Computed values

Crystal  Space group  Functional  Mean atomic volume [Å³ per atom]  lab value
Cu3Au-type Ni3Mn  -  PBEsol  11  volume = 11.60 Å³/atom (diffraction)
orthorhombic TiSi (titanium monosilicide)  Cmmm  PW91  15  -